Simulation summary

Nb3Ru [Cmcm]
functional: DFT (PBEsol)
mean atomic volume: 16.3 Å³ per atom

Na2SrS2 [P-3m1]
functional: PET-OMat-S (machine-learned potential)
mean atomic volume: 25.1 Å³ per atom

Ti<sub>2</sub>Fe<sub>3</sub>As<sub>2</sub> [No. 160]
functional: DFT (PBEsol)
mean atomic volume: 12.7 Å³ per atom

BaSrZn<sub>4</sub>Bi<sub>4</sub> [No. 59], (2+2) SL
functional: DFT (PBEsol)
mean atomic volume: 26.9 Å³ per atom

Ti<sub>2</sub>TaNbC<sub>3</sub> [No. 11], (2+2) SL
functional: PET-OMAD-S (machine-learned potential)
mean atomic volume: 11.8 Å³ per atom

BaInSnH [No. 156]
functional: HSE06 hybrid DFT
mean atomic volume: 26.7 Å³ per atom

Cu<sub>2</sub>AlGaS<sub>4</sub> [No. 17], (2+2) SL
functional: BEEF-vdW
mean atomic volume: 19.3 Å³ per atom

VCoSiGe [No. 25], (1+1) SL
functional: PET-OMat-S (machine-learned potential)
mean atomic volume: 13.1 Å³ per atom

Co<sub>2</sub>HfSi<sub>2</sub> [No. 139]
functional: MACE-MPA-0 (machine-learned potential)
mean atomic volume: 13.5 Å³ per atom

Zn2SSe [I-42d]
functional: Stillinger-Weber (force field)
mean atomic volume: 21.5 Å³ per atom

HoOH [No. 216]
functional: MACE-MPA-0 (machine-learned potential)
mean atomic volume: 11.7 Å³ per atom

SrRh<sub>2</sub>B<sub>2</sub> [No. 70]
functional: DFT (PBEsol)
mean atomic volume: 14.9 Å³ per atom
experiment: volume 15.02 Å³/atom (diffraction)

LaYIr2AlGa2 [Cm], 1 + 1 superlattice
functional: MACE-MPA-0 (machine-learned potential)
mean atomic volume: 20.0 Å³ per atom

Mg<sub>2</sub>Pt<sub>2</sub>AlGa [No. 164], (2+2) SL
functional: BEEF-vdW
mean atomic volume: 16.6 Å³ per atom

MnVFeSi [No. 119], (3+3) SL
functional: SevenNet-0 (machine-learned potential)
mean atomic volume: 11.3 Å³ per atom

Zr4CoRh [P4/nmm], 2 + 2 superlattice
functional: MACE-MPA-0 (machine-learned potential)
mean atomic volume: 19.1 Å³ per atom